Within DFT (PBEsol), cubic ordered Ba0.5Ca0.5HfO3 (space group Fm-3m) is found to have an arithmetic mean of the Voigt and Reuss shear moduli of 105.3 GPa, a polycrystalline Young's modulus (Hill) of 263.7 GPa, a C11 of 370.3 GPa, a C12 of 80.39 GPa and a C44 of 84.90 GPa.
Within MACE-MPA-0+D3(BJ) (machine-learned potential), rhombohedral Li2TaVO6 (space group R-3) is found to have an arithmetic mean of the Voigt and Reuss shear moduli of 99.86 GPa, a polycrystalline Young's modulus (Hill) of 246.6 GPa, a C11 of 291.8 GPa, a C12 of 74.40 GPa, a C13 of 100.8 GPa and a C33 of 258.8 GPa.
Within MACE-MPA-0+D3(BJ) (machine-learned potential), rhombohedral InAlO3 (space group R-3) is found to have an arithmetic mean of the Voigt and Reuss shear moduli of 91.37 GPa, a polycrystalline Young's modulus (Hill) of 237.4 GPa, a C11 of 340.7 GPa, a C12 of 145.4 GPa, a C13 of 118.3 GPa and a C33 of 329.2 GPa.
rhombohedral ordered Sn0.75Si0.25O2 (space group R-3) was studied in rigid-ion Morse (force field), where its arithmetic mean of the Voigt and Reuss shear moduli equals 111.8 GPa, its polycrystalline Young's modulus (Hill) equals 291.6 GPa, its C11 equals 448.6 GPa, its C12 equals 188.1 GPa, its C13 equals 124.1 GPa and its C33 equals 468.2 GPa.
Within PET-OMat-S (machine-learned potential), trigonal InGaAlP3 (space group P3m1) is found to have an arithmetic mean of the Voigt and Reuss shear moduli of 40.09 GPa, a polycrystalline Young's modulus (Hill) of 101.2 GPa, a C11 of 130.2 GPa, a C12 of 43.34 GPa, a C13 of 37.07 GPa and a C33 of 144.9 GPa.
Within PET-MAD-S 1.6 (machine-learned potential), AlB2-type YB2 is found to have an arithmetic mean of the Voigt and Reuss shear moduli of 129.6 GPa, a polycrystalline Young's modulus (Hill) of 296.1 GPa, a C11 of 316.8 GPa, a C12 of 43.96 GPa, a C13 of 53.47 GPa and a C33 of 305.2 GPa.
PtFeNi6 (space group Fm-3m) was studied in PET-OMat-S (machine-learned potential), where its arithmetic mean of the Voigt and Reuss shear moduli equals 93.37 GPa, its polycrystalline Young's modulus (Hill) equals 239.8 GPa, its C11 equals 262.4 GPa, its C12 equals 146.1 GPa and its C44 equals 128.2 GPa.
Within PET-OMat-S (machine-learned potential), tetragonal Co3Ru2Si10 (space group I4/mmm) is found to have an arithmetic mean of the Voigt and Reuss shear moduli of 52.33 GPa, a polycrystalline Young's modulus (Hill) of 141.3 GPa, a C11 of 211.1 GPa, a C12 of 103.2 GPa, a C13 of 147.3 GPa and a C33 of 205.5 GPa.
monoclinic ordered AlAs0.8Sb0.2 (space group Cm) was studied in MACE-MPA-0 (machine-learned potential), where its arithmetic mean of the Voigt and Reuss shear moduli equals 32.05 GPa, its polycrystalline Young's modulus (Hill) equals 84.09 GPa, its Hill-averaged Poisson ratio equals 0.312, its empirical-model Hv equals 4.840 GPa, its longitudinal wave speed c_L in a polycrystal equals 5.566 km s⁻¹ and its speed of sound (shear waves, polycrystal) equals 2.911 km s⁻¹.
Within rigid-ion Morse (force field), Al2O3 (space group R-3) is found to have an arithmetic mean of the Voigt and Reuss shear moduli of 118.9 GPa, a polycrystalline Young's modulus (Hill) of 305.6 GPa, a relative total energy (C2/m phase taken as zero) of 78.46 meV per atom, a Hill-averaged Poisson ratio of 0.285, a longitudinal wave speed c_L in a polycrystal of 10.04 km s⁻¹ and a speed of sound (shear waves, polycrystal) of 5.503 km s⁻¹. Experiment gives Al2O3 (R-3c) a shear modulus of 163.2 GPa (295 K, Voigt-Reuss-Hill average of measured elastic constants), a Young's modulus of 390 GPa (99% Al2O3 ceramic), a longitudinal speed of sound of 10700 m/s (ceramic, 293 K, 99.8% Al2O3, 0.2% MgO, 96% dense) and a transverse speed of sound of 6.373 km/s (polycrystal, 298 K, ultrasonic interferometry). Experiment gives Al2O3 (phase not stated) a Poisson's ratio of 0.23 (ceramic, 99.5% purity).
wurtzite InN was studied in DFT (PBEsol), where its arithmetic mean of the Voigt and Reuss shear moduli equals 53.92 GPa, its polycrystalline Young's modulus (Hill) equals 142.9 GPa, its C11 equals 214.8 GPa, its C12 equals 107.2 GPa, its C13 equals 88.90 GPa and its C33 equals 222.4 GPa. As measured, it has a C12 of 104 GPa (298 K). As measured, InN (P63mc) has a C11 of 225 GPa (film, grazing-incidence inelastic x-ray scattering), a C13 of 108 GPa (film, grazing-incidence inelastic x-ray scattering) and a C33 of 265 GPa (film, grazing-incidence inelastic x-ray scattering).
Within SevenNet-0 (machine-learned potential), monoclinic TiVO4 (space group C2/c) is found to have an arithmetic mean of the Voigt and Reuss shear moduli of 52.37 GPa, a polycrystalline Young's modulus (Hill) of 143.2 GPa, a highest zone-center phonon frequency of the computed cell of 706.4 cm-1, a relative energy vs. Pmn21 ordering of 2.810 meV per atom, a Hill-averaged Poisson ratio of 0.367 and a longitudinal wave speed c_L in a polycrystal of 7.651 km s⁻¹.
Within non-SCC DFTB (tight binding), beta-Si3N4 (space group P63/m) (initial space group P63/m) is found to have an arithmetic mean of the Voigt and Reuss shear moduli of 106.3 GPa, a polycrystalline Young's modulus (Hill) of 286.6 GPa, a C11 of 457.5 GPa, a C12 of 275.1 GPa, a C13 of 188.5 GPa and a C33 of 622.9 GPa. When it is measured, the shear modulus is 120 GPa (β, ceramic, sintered with 2 wt% Al2O3 and 6 wt% Y2O3, over 99.5% dense), the Young's modulus is 310 GPa (β, ceramic, isotropic polycrystal), the C11 is 433 GPa (β, single crystal), the C12 is 195 GPa (β, single crystal), the C13 is 120 GPa (β, single crystal, single-crystal grains in sintered ceramic) and the C33 is 574 GPa (β, single crystal).
Within DFT (PBE), trigonal ordered Ga0.5Al0.5P (space group P3m1) is found to have an arithmetic mean of the Voigt and Reuss shear moduli of 47.97 GPa, a polycrystalline Young's modulus (Hill) of 119.9 GPa, a C11 of 150.4 GPa, a C12 of 51.53 GPa and a C13 of 35.52 GPa.
BP (space group P63/mmc) was studied in GFN1-xTB (tight binding), where its arithmetic mean of the Voigt and Reuss shear moduli equals 39.00 GPa, its polycrystalline Young's modulus (Hill) equals 100.0 GPa, its C11 equals 414.4 GPa, its C12 equals 159.8 GPa, its C13 equals 2.48 GPa and its C33 equals 23.37 GPa. Experimentally, BP (F-43m) has a shear modulus of 136 GPa and a Young's modulus of 362 GPa (polycrystal, nanoindentation).
tetragonal Sr2TiNbO6 (space group P4/mmm) was studied in PET-OMat-S (machine-learned potential), where its arithmetic mean of the Voigt and Reuss shear moduli equals 91.10 GPa, its polycrystalline Young's modulus (Hill) equals 231.4 GPa, its C11 equals 323.3 GPa, its C12 equals 90.66 GPa, its C13 equals 92.11 GPa and its C33 equals 313.9 GPa.